LiBi in P4/mmm, Sb substituting for Bi, 1 in 16 by DFT (r2SCAN) → DOS within ~0.4 eV of EF 0.331 states/eV per atom
KClF₆ in R3̄, (112̄0) facet, 7.5 Å thick film by DFT (r2SCAN) → surface energy 0.08 J m⁻²
Y2MnS4 in Cmc21, N substituting for S (site 4 of 4), 1 in 16 by DFT (r2SCAN) (remark: not the ground state) → unit-cell parameter a 3.766 Å, cell length b 12.29 Å, cell parameter along the c axis 12.60 Å, avg. dopant–NN distance (4 neighbors) 2.205 Å, per-atom volume change ΔV/V0 -3.465 %
LaYAuSi₃ in Fmmm, Zn-for-Au substitution (Zn_{Au}), 1 of 4 replaced by DFT (PBEsol) → substitution energy E_sub 0.91 eV
PtTa₂S₄Se₂ in C2/m, 2D form, 2 layers thick by r2SCAN+D3(BJ) → nearest-neighbor distance averaged over all atoms 2.424 Å, vertical distance between the top and bottom atoms 9.498 Å, mean spacing of neighbouring layers 5.990 Å
MgRh₄Zn₃ in R3̄m, (112̄0) facet, 10.6 Å thick film by DFT (r2SCAN) → surface energy 1.83 J m⁻²
Ag3Cu2 in P4/nmm, (101) surface, 11.2 Å film by EAM (force field) → surface energy 1.24 J m⁻²
AgCu₃ in R3̄m, (112̄0) facet, 4.0 Å thick film by DFT (r2SCAN) → DOS within ~0.2 eV of EF 0.331 states/eV per atom
LiCaSi₂ in Pnma, Mg-for-Li substitution (Mg_{Li}), 12.5% Mg-doped by DFT (r2SCAN) → unit-cell parameter a 7.993 Å, cell length b 3.801 Å, cell parameter along the c axis 10.66 Å, avg. dopant–NN distance (7 neighbors) 2.816 Å, per-atom volume change ΔV/V0 0.642 %
reidite (ZrSiO4) in I41/a, Ir substituting for Zr, 1 in 8 by TM → net spin magnetisation per cell 1 Bohr magnetons, largest single-site spin moment (m_max) 0.662 Bohr magnetons
PdS in P3̄m1, neutral O in an interstitial position (Oᵢ), +2% biaxial strain in the (0001) plane, 36-atom supercell by DFT (PBEsol) → DOS within ~0.4 eV of EF 0.550 states/eV per atom
hexagonal LiO in P63/mmc by hybrid DFT (HSE06) → computed width of the largest electronic gap close to EF 4.679 eV, computed energy of the lowest unoccupied state relative to the highest occupied state 4.679 eV; vs lab value: optical gap = 3.0 eV (powder, 295 K, UV/Vis diffuse reflectance)